DFT results

Heusler Co2FeGa by BLYP -> Co spin moment 1.22 μ_B, Fe spin moment 2.77 μ_B
α-cesium chloride (Pm-3m, No. 221) by DFT (LDA) -> orientation-averaged shear modulus G 14.1 GPa, isotropic modulus of elasticity E 35.6 GPa, ν_iso 0.261, C11 44.4 GPa, C12 15.0 GPa, C13 15.0 GPa [experiment: shear modulus 10 GPa, Young's modulus 25 GPa, Poisson's ratio 0.27 (cubic, polycrystal, 293 K), C11 36.4 GPa (single crystal, 293 K, ultrasonic), C12 8.93 GPa (CsCl type, single crystal, 286 K, adiabatic)]
zinc-blende ZnS (F-43m) by DFT-r2SCAN -> unit cell dimension a 5.392 Å [experiment: a = 5.409 Å (zincblende, pure end member of linear composition fit)]
HoPt3 (Pm-3m, No. 221) by MS2 -> volume per atom 16.5 Å3/atom [experiment: volume 16.71 Å³/atom (diffraction)]
ErBiW2O9 (Pnma, No. 62), structure from r2SCAN relaxation by DD-r2SCANH (remark: 4f levels left out) -> calculated minimum direct energy gap 5.13 eV
C15 ZrV2 (Fd-3m) by vdW-DF3-opt2 -> unit cell dimension a 7.290 Å [experiment: a = 7.442 Å (C15)]
mixed-valence perovskite CsAuBr3 by r2SCAN-L -> heat of formation -1.01 eV per atom
Na2Ga2GeS6 (Fdd2), on the r2SCAN structure by r2SCANh -> calculated minimum direct energy gap 3.89 eV [experiment: band gap 3.29 eV (orthorhombic)]
ScF3 (Pm-3m) by DFT-PBEsol -> static dielectric constant κ 8.3
zinc-blende AlP (F-43m) by r2SCAN+D3 -> static dielectric constant κ 9.4 [experiment: static permittivity 9.8 (300 K)]
GdRh2Si2 (I4/mmm, No. 139) by RPBE -> longitudinal sound velocity 5.58 km/s, transverse speed of sound 3.23 km/s, θ_D 414 K
smithsonite (ZnCO3) (R-3c) by PBEsol, Reuss's bound at 300 K, on the crystal relaxed again in that -> bulk elastic modulus 117 GPa [experiment: bulk modulus 124 GPa]
Cr2(SO4)3 (R-3) by optB86b-vdW -> unit cell dimension a 8.115 Å, lattice constant c 22.077 Å [experiment: a = 8.132, c = 21.943 Å (hexagonal)]
BaAl4Se7 (Pc, No. 7), geometry: r2SCAN-rVV10 by DD-RSH-CAM with spin-orbit coupling -> calculated minimum direct energy gap 3.87 eV
mercury indium sulfide (Fd-3m, No. 227) by r2SCAN+D3 -> calculated E_g 1.01 eV [experiment: band gap 1.64 eV (300 K, optical transmission)]
NaCl-type calcium selenide by DFT-r2SCAN (remark: of the electrons alone, at long wavelengths) -> index of refraction 2.25, double refraction 0.000 [experiment: refractive index 2.274 (B1, at 589 nm)]